PBEsol gives Ga4Al2N4SbP (Cm) (+3% biaxial strain in the (100) plane) (remark: without LO-TO splitting) a highest-frequency Γ mode without LO–TO splitting of 592 cm⁻¹.
Stillinger-Weber (force field) predicts that CdHg$_2$STe$_2$ (No. 21) (remark: doubtful: it relaxed to a cell whose proportions differ from the given one's by over 8%) has a compression modulus of 40 GPa.
PET-OMAD-S (machine-learned potential) gives Mg$_6$SSe$_2$Te$_3$ (No. 6) (-2.4% biaxial strain in the (100) plane) a volume per atom of 28.1 Å3/atom.
LDA gives NbPt (P4/mmm) a formation energy per atom of -0.66 eV per atom.
r2SCAN predicts that InGe (No. 227) has a volume per atom of 22.6 Å3/atom.
PET-MAD-S 1.6 (machine-learned potential) gives Pb$_3$HgSeTe$_3$ (No. 38) a formation energy per atom of -0.43 eV per atom.
r²SCANh+SOC predicts that AgSi2P3 (Imm2) has a computed bandgap energy of 0.45 eV.
HSE06 predicts that MgCdS$_2$ (No. 156) has a computed bandgap energy of 2.87 eV.
HSE06 predicts that Ba$_2$MgCd$_3$Ge$_4$ (No. 21) (+1% biaxial strain in the (001) plane) has an energy relative to the unstrained structure of 1.301 meV atom⁻¹ and an average of the two in-plane principal stresses (tension taken as positive) of 0.811 GPa.
r2SCAN gives CaSrGaSi (No. 38) a bulk resistivity at room temperature of 46.3 μΩ-cm.
r2SCAN gives HfZr$_3$O$_8$ (No. 21) (remark: without LO-TO splitting) a highest-frequency Γ mode without LO–TO splitting of 796 cm⁻¹.
HSE06 predicts that zinc germanium dinitride (No. 194) has a volume per atom of 13.7 Å3/atom. In experiments on ZnGeN2 (Pna21), the volume is 11.40 Å³/atom (diffraction).
LDA gives Na3AuO (Pm-3m) a compression modulus of 41 GPa.
PBEsol gives Ti$_2$Co (No. 140) a volume per atom of 14.3 Å3/atom. Experiment gives Ti2Co (Fd-3m) a volume of 12.70 Å³/atom (diffraction).
WC predicts that Y$_3$Rh$_2$Ag (No. 123) (+1.5% biaxial strain in the (001) plane) has an average of the two in-plane principal stresses (tension taken as positive) of 1.671 GPa.
LDA gives L10 NiFe (P4/mmm) (+1.2% shear strain between [001] and [100]) a density of states within about 0.2 eV of the Fermi energy of 0.743 states/eV per atom, an avg. Fermi velocity v$_F$ of 3.890 10⁵ m/s, a degree of spin polarisation around E$_F$ of -3.99 %, a largest single-site spin moment (m$_{max}$) of 2.305 μB, an energy relative to the unstrained structure of 0.747 meV atom⁻¹ and a shearing stress of 1.945 GPa. As measured, unstrained NiFe (alloy, Fm-3m) has an ordered moment of 2.6 μB (for Fe, neutron diffuse scattering).
rev-vdW-DF2 predicts that TiPt2S3Se3 (P3m1) (-3% biaxial strain in the (0001) plane) has a density of states within about 0.2 eV of the Fermi energy of 0.129 states/eV per atom.
r²SCAN+D3(BJ)-ATM gives BaSnSb$_2$O$_8$ (No. 164) an effective mass of electrons of 0.37 m_e.
r2SCAN gives RbNaZn$_2$P$_2$ (No. 99) a lowest q = 0 optical phonon frequency ν$_{opt}$ (minus sign if imaginary) of 76.57 cm⁻¹.
r²SCAN+SOC gives CuTaGe (No. 139) a volume per atom of 14.6 Å3/atom.
PET-OMat-S (machine-learned potential) gives La$_5$Si (No. 65) a formation energy per atom of -0.15 eV per atom.
r2SCAN predicts that CoPdGe$_2$Si$_2$ (No. 166) has a density of states within about 0.2 eV of the Fermi energy of 0.250 states/eV per atom, a Drude plasma energy ħω_p averaged over directions of 4.572 eV, an ab-plane unscreened plasma frequency of 5.152 eV, a Drude ħω_p (c-axis component) of 3.100 eV, a mean ρ$_0$ × λ over crystal directions of 17.33 10⁻¹⁶ Ω m² and a basal-plane resistivity scaling figure of merit (ρ$_{0λ}$) of 14.18 10⁻¹⁶ Ω m².
TM predicts that PoAl$_2$S$_4$ (No. 87) has a directional harmonic mean hole mass ⟨1/m$_h$*⟩⁻¹ of 0.773 m_e.
r2SCAN predicts that TaW2 (Cmcm) has a computed bandgap energy of 0.00 eV.